Simulation summary

| formula | space group | case | theory | result | experiment |
|---|---|---|---|---|---|
| MoSTe | R3m, no. 160 | - | r²SCAN+D3(BJ) | lattice constant a 3.350 Å; lattice constant c 19.52 Å; density 6.711 g/cm³; mean distance to the nearest neighbour 2.518 Å; shortest distance from Te to its first shell of neighbours 2.708 Å; longest distance from Te to its first shell of neighbours 2.708 Å | - |
| CGe3Si2Ta2 | Cmm2, no. 35 | at 4 GPa | LDA | lattice constant a 8.721 Å; lattice constant b 15.74 Å; lattice constant c 3.470 Å; density 9.035 g/cm³; mean distance to the nearest neighbour 2.295 Å; shortest distance from Ge to its first shell of neighbours 2.470 Å | - |
| ordered BaTi0.5Hf0.5O3 | P4/mmm, no. 123 | at 4 GPa | PBEsol | lattice constant a 4.056 Å; lattice constant c 8.047 Å; density 7.489 g/cm³; mean distance to the nearest neighbour 2.156 Å; mean distance from the Hf site to its 6 nearest neighbours 2.048 Å | - |
| AlRe2 | I4/mmm, no. 139 | - | PBEsol | lattice constant a 2.967 Å; lattice constant c 9.614 Å; density 15.67 g/cm³; mean distance to the nearest neighbour 2.626 Å | a = 2.98, c = 9.58 Å (powder) |
| Cr3Li4MgO8 | R-3m, no. 166 | - | PBE+U | lattice constant a 5.904 Å; lattice constant c 14.43 Å | - |
| AlGaMgO4 | Imma, no. 74 | +1% biaxial strain in the (001) plane | PBE | lattice constant a 5.890 Å; lattice constant b 5.972 Å; lattice constant c 8.236 Å; density 4.241 g/cm³; mean distance to the nearest neighbour 1.959 Å; shortest distance from Al to its first shell of neighbours 1.929 Å | - |
| Ba3Si4 | P42/mnm, no. 136 | +1.5% biaxial strain in the (110) plane | PBEsol | lattice constant a 8.415 Å; lattice constant c 11.98 Å; density 4.107 g/cm³; mean distance to the nearest neighbour 2.822 Å; shortest distance from Si to its first shell of neighbours 2.420 Å; longest distance from Si to its first shell of neighbours 2.444 Å | unstrained Ba3Si4 (P42/mnm): a = 8.523, c = 11.832 Å |
| LiZn3B | P6/mmm | at 6 GPa | PBE | lattice constant a 5.142 Å; lattice constant c 5.660 Å; density 5.481 g/cm³; mean distance to the nearest neighbour 2.297 Å | - |
| CoFe | Imma | +1.6% biaxial strain in the (001) plane | PBEsol | lattice constant a 2.829 Å; lattice constant b 4.012 Å; lattice constant c 7.849 Å; density 8.558 g/cm³; mean distance to the nearest neighbour 2.407 Å; shortest distance from Co to its first shell of neighbours 2.407 Å | unstrained CoFe (wairauite, Pm-3m): density 8.2 g/cm³ |
| 4H-CSi | - | -0.75% biaxial strain in the (0001) plane | PBE | lattice constant a 3.071 Å; lattice constant c 10.14 Å; density 3.215 g/cm³; mean distance to the nearest neighbour 1.884 Å; shortest distance from C to its first shell of neighbours 1.883 Å; longest distance from C to its first shell of neighbours 1.903 Å | unstrained CSi (4H, P63mc): a = 3.081, c = 10.085 Å, density 3.22 g/cm³ (298 K, from lattice parameters) |
| ZrTi3O8 | P-4m2 | - | PBE | lattice constant a 3.861 Å; lattice constant c 9.993 Å; density 4.045 g/cm³; mean distance to the nearest neighbour 1.982 Å | - |
| Fe11O17Rb | R3m, no. 160 | - | PBE+U | lattice constant a 6.002 Å; lattice constant c 36.56 Å | - |
| ordered InHf0.5Zr0.5Si | P-3m1, no. 164 | at 8 GPa | PBE | lattice constant a 4.694 Å; lattice constant c 5.713 Å; density 8.461 g/cm³; mean distance to the nearest neighbour 2.759 Å; shortest distance from Si to its first shell of neighbours 2.711 Å; longest distance from Si to its first shell of neighbours 3.080 Å | - |
| MgO3Zn2 | C2/m, no. 12 | +1.6% uniaxial strain along [100] | PBEsol | lattice constant a 15.87 Å; lattice constant b 3.009 Å; lattice constant c 5.180 Å; density 5.803 g/cm³; mean distance to the nearest neighbour 2.107 Å; shortest distance from Mg to its first shell of neighbours 2.098 Å | - |
| ordered Si0.5Sn0.5 | P63mc, no. 186 | - | PBE | lattice constant a 4.276 Å; lattice constant c 7.042 Å; density 4.372 g/cm³; mean distance to the nearest neighbour 2.622 Å; shortest distance from Si to its first shell of neighbours 2.622 Å; longest distance from Si to its first shell of neighbours 2.636 Å | - |
| ordered PbHf0.5Ti0.5O3 | Pmm2, no. 25 | +0.75% uniaxial strain along [010] | PBE | lattice constant a 4.051 Å; lattice constant b 8.072 Å; lattice constant c 4.264 Å; density 8.774 g/cm³; mean distance to the nearest neighbour 2.057 Å; shortest distance from Ti to its first shell of neighbours 1.766 Å | - |
| HfN2W | P-6m2, no. 187 | at 7.5 GPa | PBEsol | lattice constant a 2.923 Å; density 15.60 g/cm³; mean distance to the nearest neighbour 2.160 Å | - |
| NbW | Pm-3m | - | PBE | lattice constant a 3.241 Å; density 13.50 g/cm³; mean distance to the nearest neighbour 2.807 Å | - |
| ordered Na0.5Li0.5AlO2 | Pc, no. 7 | -1% biaxial strain in the (100) plane | PBE | lattice constant a 5.116 Å; lattice constant b 6.740 Å; lattice constant c 5.351 Å; density 2.662 g/cm³; mean distance to the nearest neighbour 1.856 Å; shortest distance from Al to its first shell of neighbours 1.747 Å | - |
| B4Co2NiPt | Pm, no. 6 | -0.5% biaxial strain in the (100) plane | r2SCAN | lattice constant a 3.976 Å; lattice constant b 3.034 Å; lattice constant c 5.621 Å; density 10.17 g/cm³; mean distance to the nearest neighbour 1.962 Å; shortest distance from Ni to its first shell of neighbours 2.085 Å | - |
| BaCaTi2O6 | P4/mmm | at 12 GPa | r2SCAN | lattice constant a 3.857 Å; lattice constant c 7.696 Å; density 5.353 g/cm³; mean distance to the nearest neighbour 2.068 Å; shortest distance from Ca to its first shell of neighbours 2.649 Å; longest distance from Ca to its first shell of neighbours 2.728 Å | - |
| Hf2ZrSe3Te3 | P3m1 | -1% biaxial strain in the (0001) plane | PBE+D3(BJ) | lattice constant a 3.762 Å; lattice constant c 19.20 Å; density 7.537 g/cm³; mean distance to the nearest neighbour 2.734 Å; shortest distance from Te to its first shell of neighbours 2.877 Å; longest distance from Te to its first shell of neighbours 2.897 Å | - |
| NbO6Pb2Sn | P4/mmm, no. 123 | at 12 GPa | PBEsol | lattice constant a 5.638 Å; lattice constant c 3.982 Å; density 9.474 g/cm³; mean distance to the nearest neighbour 2.146 Å; mean distance from the Nb site to its 6 nearest neighbours 1.977 Å | - |
| Co4HfNbSi4 | Cmmm | - | PBE | lattice constant a 5.210 Å; lattice constant b 9.707 Å; lattice constant c 5.212 Å; density 7.805 g/cm³; mean distance to the nearest neighbour 2.357 Å; shortest distance from Hf to its first shell of neighbours 2.851 Å | - |